Calculated properties

6H-barium titanium oxide by G0W0 with spin-orbit coupling → computed VBM–CBM gap 3.54 eV; vs expt.: BaTiO3 (P4mm): band gap = 3.4 eV (bulk)
strontium zinc niobate (P-3m1, trigonal) by G0W0 with spin-orbit coupling → computed VBM–CBM gap 4.81 eV
TlSrCl3 (Pnma, orthorhombic) by r²SCAN+rVV10 → computed VBM–CBM gap 4.65 eV
Ba8Zr7VO24 (I4/mmm) by r²SCAN0 → computed VBM–CBM gap 4.00 eV
Zr3PtC (Cmcm, orthorhombic) by HSE06 hybrid DFT → computed VBM–CBM gap 0.00 eV
stibnite (antimony(III) sulfide) by DD-r²SCANH with spin-orbit coupling → computed VBM–CBM gap 1.81 eV; vs expt.: band gap = 1.7 eV (orthorhombic, 300 K)
ordered Mg0.8Hg0.2S (Cmc21, orthorhombic) by HSE06 hybrid DFT → computed VBM–CBM gap 3.33 eV
Lu5Si3C (P63/mcm, hexagonal) by r2SCAN meta-GGA → computed VBM–CBM gap 0.00 eV
ZnBe15Se8S8 (Fmm2, orthorhombic) by r²SCANh → computed VBM–CBM gap 3.48 eV
CuInSiS4 (I-4, tetragonal) by HSE06 hybrid DFT → computed VBM–CBM gap 2.81 eV
silver difluoride (Pbcn, orthorhombic) by HSE06 hybrid DFT → computed VBM–CBM gap 2.61 eV; vs expt.: AgF2 (alpha-AgF2, Pbca): band gap = 2.2 eV (ceramic, spectroscopic ellipsometry)
Ba5Bi3O (I4/mcm, tetragonal) by HSE06 hybrid DFT → computed VBM–CBM gap 0.44 eV